DFT results

Within MACE-MPA-0 (machine-learned potential), PtPdCo2 (P21/m) is found to have a V/N of 13.5 Å³ per atom.
PbSiGe2 (P-4m2) (+2.4% uniaxial strain along [100]) was studied in LDA, where its V/N equals 24.8 Å³ per atom.
Measurements on RhMg (Pm-3m) find a volume of 14.88 Å³/atom (diffraction). B2 RhMg was studied in vdW-DF-C09, where its V/N equals 14.9 Å³ per atom.
TaCoW2 (F-43m) (+2% biaxial strain in the (001) plane) was studied in EAM (force field) (remark: not the ground state), where its V/N equals 15.8 Å³ per atom.
Within PBEsol, ordered In0.375Ga0.625N (Pm) (+1% biaxial strain in the (001) plane) is found to have a V/N of 12.9 Å³ per atom.
Within PBE+D3(BJ), WSSe (P-6m2) (+4.5% biaxial strain in the (0001) plane) is found to have a V/N of 20.0 Å³ per atom.
TlGaS2 (P-6m2) was studied in PBE+D4, where its V/N equals 24.3 Å³ per atom.
W6Ti (Fmmm) was studied in PBEsol, where its V/N equals 15.8 Å³ per atom.